Simulation summary

NaLiNb2Te4 (P-3m1), on the lattice of NaLiNb2Se4 / DFT (PBEsol) / elastic modulus C33 191.9 GPa / elastic modulus C44 96.07 GPa / VRH Poisson's ratio 0.292 / isotropic aggregate VP 5.298 km s⁻¹ / polycrystalline transverse sound velocity 2.870 km s⁻¹ / θD from the mean sound velocity 358.6 K
bcc Pb, +1% uniaxial strain along [001], other dimensions held / r2SCAN meta-GGA / average nearest-neighbor distance ⟨dNN⟩ 3.440 Å / smallest first-neighbour distance of lead 3.440 Å / maximum first-shell Pb–neighbour separation r_max 3.440 Å
CrPt5 (P4/mmm) / vdW-DF2 / net magnetic moment μ 0.17 μB per atom
Nb2O5 (Pbam) / DFT (PBEsol) / theoretical energy gap 2.52 eV; vs measured: Nb2O5 (amorphous): band gap = 3.4 eV
stannite Cu2HgGeS4 (I-42m), +1% biaxial strain in the (100) plane / r2SCAN meta-GGA / theoretical Eg^dir 0.296 eV; vs measured: unstrained Cu2HgGeS4 (high-temperature orthorhombic, Pmn21): band gap = 1.6 eV
In2CuSn (Fm-3m), at 4 GPa / DFT-LDA (remark: doubtful) / average band velocity magnitude at EF 8.213 10⁵ m/s
chalcopyrite AgGaS2, -1.6% biaxial strain in the (100) plane / GW (G0W0@HSE06) / theoretical energy gap 2.61 eV; vs measured: unstrained AgGaS2 (chalcopyrite, I-42d): band gap = 2.75 eV
Pt2Ta2SSe7 (P3m1) / r²SCAN+D3(BJ) / cell volume per atom 21.9 Å³/atom
Ga4Al2As3Sb3 (P3m1), -3% biaxial strain in the (0001) plane / N12-SX / theoretical energy gap 0.58 eV
Ga2Al4P5As (Cm) / DFT (PBEsol) / formation enthalpy -0.49 eV per atom
PdF2-type NiF2 (Pa-3), spins parallel / DFT (PBEsol) / cell volume per atom 9.9 Å³/atom; vs measured: NiF2 (P42/mnm): volume = 11.11 Å³/atom (diffraction)
Ni3P2 (P-4m2), +2% uniaxial strain along [100] / r2SCAN meta-GGA / electronic DOS in a window of about ±0.2 eV centered on the Fermi energy 0.726 states/eV per atom / elastic strain energy 1.762 meV per atom / σ (uniaxial, tension positive) 1.930 GPa